DFT results

Hg1 Pb3 Se2 Te2 (R3m) by GGA-PBEsol => calculated smallest direct gap 0.589 eV
Mg1 Pb3 S4 (C2/m), (001) plane strained biaxially by +2%, remaining dimensions unchanged by r²SCAN => calculated smallest direct gap 1.718 eV
Cu2 O2 Sr1 (I41/amd) by DFT-LDA (remark: doubtful: the result may owe much to the strain of another method's geometry) => calculated smallest direct gap 1.836 eV [observed: band gap = 3.3 eV (tetragonal, direct)]
Ba2 S3 Zn1 (Pnma), +1.6% isotropic strain within the (001) plane by mBJ => calculated smallest direct gap 3.051 eV [observed: unstrained Ba2 S3 Zn1 (Pnma): band gap = 3.18 eV (powder, optical absorption spectrum)]
WS2 (P-6m2), at 0.5 GPa by DSH => calculated smallest direct gap 2.440 eV [observed: WS2 (P63/mmc): smallest direct gap = 1.97 eV (roughly, as the A exciton's energy, at an unstated temperature, by spectroscopic ellipsometry, on exfoliated multilayer flakes)]
C6H4ClNO (P21), (100) plane strained biaxially by +2%, remaining dimensions unchanged by rev-vdW-DF2 => calculated smallest direct gap 0.719 eV
C2 Ge1 Si7 (Cm) by LAK => calculated smallest direct gap 0.676 eV
C12H10Cl2HgN2O4 (P-1), -3% isotropic strain within the (001) plane by rVV10 => calculated smallest direct gap 2.002 eV